[DFT-PBE] Cs2PbI2Cl2 (space group I4/mmm): volume = 46.2 Å³ per atom
[DFT-r2SCAN] TiTe (space group P4/nmm): volume = 23.5 Å³ per atom [lab value: TiTe (P63/mmc): volume 20.34 Å³/atom (diffraction)]
[DFT-r2SCAN] MgZr3 (space group Pm-3m): volume = 22.5 Å³ per atom
[DFT-r2SCAN] MnHfS₂ (space group P6₃/mmc): volume = 16.9 Å³ per atom
[DFT-r2SCAN] C5H3N2Cl5 (space group P1): volume = 16.8 Å³ per atom
[r2SCANh] BaCuSF (space group Cmcm): volume = 22.6 Å³ per atom
[DFT-PBEsol] TiFeP (space group Pnma): volume = 11.9 Å³ per atom
[DFT-r2SCAN] NaCrSe₂ (space group R-3m): volume = 20.7 Å³ per atom [lab value: volume 20.50 Å³/atom (300 K, diffraction)]
[DFT-r2SCAN] MnFePd₂Pt (space group I4₁/amd): volume = 14.4 Å³ per atom
[DFT-PBE] LiH (space group R3m): volume = 9.8 Å³ per atom [lab value: LiH (Fm-3m): volume 8.16 Å³/atom (diffraction)]
[r2SCANh] Sr₃GeH₂ (space group Cmcm): volume = 25.4 Å³ per atom
[r2SCAN+U] AgFe₂O₄ (space group C2/m): volume = 13.7 Å³ per atom